Crystal	Space group	System	Method	Remark	Result	measured
VOF3	-	neutral v_O in a sheet, supercell of 40 atoms	HISS	doubtful	electron affinity (EA) 6.05 eV	-
Zn3Se2Te	C222, orthorhombic	neutral V_Zn (next to 3 Se and 1 Te), supercell of 24 atoms	DFT-HSE06	doubtful: the run may have ended in a false, metastable or unconverged electronic or spin state	calculated widest gap in the density of states around E_F 2.019 eV; calculated ε(lowest unoccupied) − ε(highest occupied) 0.000 eV	-
Hf2Ta2CN3 (11-20) surface	P-3m1, trigonal	4.6 Å thick film	DFT-r2SCAN	-	mean NN distance 2.062 Å; film thickness t from the outermost nuclear positions 2.983 Å; shortest interatomic distance 2.001 Å	-
TaSe2	R-3m, rhombohedral	two-dimensional structure, number of layers: 3	rVV10	-	N(E) within ~0.2 eV of E_F 0.593 states/eV per atom	-
body-centered cubic Mo	-	-	EAM (force field)	-	polycrystalline longitudinal elastic wave velocity v_l 6.465 km/s; polycrystalline transverse sound velocity 3.483 km/s; Debye temperature Θ_D from the average sound velocity 463.0 K	longitudinal speed of sound 6.29 km/s (293 K), transverse speed of sound 3.35 km/s (polycrystal, 295 K), Debye temperature 460 K (calorimetric, natural isotopic composition)
Ta2Se	P4/nmm, tetragonal	Ge_Ta (13-fold site), 12.5% Ge-doped	HISS	-	N(E) within ~0.4 eV of E_F 0.401 states/eV per atom	-
ScAuAg (100) surface	P4/nmm, tetragonal	7.0 Å thick film	DFT-r2SCAN	-	calculated E_gap 0.00 eV	-
Co7Ga	Fm-3m, cubic	-	DFT-PBEsol	-	N(E) within ~0.4 eV of E_F 1.398 states/eV per atom; spin polarisation of the electronic states near the Fermi level -54.59 %; maximum spin magnetic moment on a single atom 1.507 μ_B	-